First-principles data

Within DFT-r2SCAN, Mg2CdAg3Cu2 (C222, no. 21) is found to have a volume of 16.4 Å³/atom.
InAl3P2As2 (Cm) was studied in r²SCAN+D3(BJ), where its volume equals 22.6 Å³/atom.
HfZr5AlSb2 (Amm2) was studied in DFT-HSE06, where its volume equals 21.9 Å³/atom.
Mg3IrCu (Cmcm, no. 63) was studied in DFT-r2SCAN, where its volume equals 16.2 Å³/atom.
Within BEEF-vdW, Co2FeNi (Pmm2, no. 25) is found to have a volume of 11.2 Å³/atom.
Within DFT-PBEsol, V3Co7 (C2/m) is found to have a volume of 10.6 Å³/atom.
MgSc2Au4In (R-3m, no. 166) was studied in DFT-r2SCAN, where its volume equals 18.8 Å³/atom.
K2N2F (C2/m, no. 12) was studied in DFT-r2SCAN, where its volume equals 18.3 Å³/atom.
HfTa3Si2 (Fmm2, no. 42) was studied in SevenNet-0 (machine-learned potential), where its volume equals 16.8 Å³/atom.
Within PET-MAD-S 1.6 (machine-learned potential), Sc2PdAg (P4/mmm, no. 123) is found to have a volume of 18.9 Å³/atom.
CaRhFeAsP (C2) was studied in MS1, where its volume equals 16.1 Å³/atom.
Ru2IrCo2 (Cm) was studied in PET-OMat-S (machine-learned potential), where its volume equals 12.9 Å³/atom.
Within r²SCAN+rVV10, AuAg2Sn (I-4m2, no. 119) is found to have a volume of 18.5 Å³/atom.
Within DFT-PBEsol, CaSnN2 (R-3m, no. 166) is found to have a volume of 13.0 Å³/atom.
Within DFT-PBEsol, FePd4 (I4/m) is found to have a volume of 14.1 Å³/atom.
Within DFT-PBEsol, Hf4MoGe3 (I4/mcm, no. 140) is found to have a volume of 17.5 Å³/atom.
Within WC, InGa3As2P2 (Pmm2, no. 25) is found to have a volume of 22.9 Å³/atom.
Bi4Se3SCl4 (Pm, no. 6) was studied in vdW-DF-C09, where its volume equals 26.6 Å³/atom.
Within SevenNet-l3i5 (machine-learned potential), NbCo (Pmma) is found to have a volume of 14.3 Å³/atom.
Within GAM, β-nickel monoaluminide is found to have a volume of 12.0 Å³/atom. Experiment gives it a volume of 11.96 Å³/atom (diffraction).
Within DFT-PBEsol, KO3Br (R3m, no. 160) is found to have a volume of 16.6 Å³/atom. Measurements on it find a volume of 16.95 Å³/atom (diffraction).
Sn (P43212) was studied in DFT-PBEsol, where its volume equals 29.3 Å³/atom. As measured, Sn (I41/amd) has a volume of 27.06 Å³/atom (298 K, diffraction).
Within MACE-MPA-0 (machine-learned potential), Fe5Si3 (Im-3m, no. 229) is found to have a volume of 10.6 Å³/atom. In the lab, Fe5Si3 (P63/mcm) shows a volume of 11.58 Å³/atom (diffraction).
Ti3NbC2N2 (R3m, no. 160) was studied in DFT-PBEsol, where its volume equals 9.9 Å³/atom.
V2TaNbO8 (Immm, no. 71) was studied in DFT-PBEsol, where its volume equals 10.8 Å³/atom.
Within DFT-r2SCAN, SrCaY4O8 (F-43m) is found to have a volume of 16.3 Å³/atom.
InAl3BAs5 (R3m, no. 160) was studied in DFT-r2SCAN, where its volume equals 22.2 Å³/atom.
Ge2Sn3C3 (Pm) was studied in PET-MAD-S 1.6 (machine-learned potential), where its volume equals 17.6 Å³/atom.
Within PET-MAD-S 1.6 (machine-learned potential), ZrNH (F-43m, no. 216) is found to have a volume of 10.5 Å³/atom.
Within HSE06+D3, Hf2ZrS3Se3 (R3) is found to have a volume of 24.3 Å³/atom.
Within rSCAN, NaLiAl2Se4 (I-4, no. 82) is found to have a volume of 25.0 Å³/atom.
Within DFT-r2SCAN, YCu4Zn2 (I4/mmm, no. 139) is found to have a volume of 14.4 Å³/atom.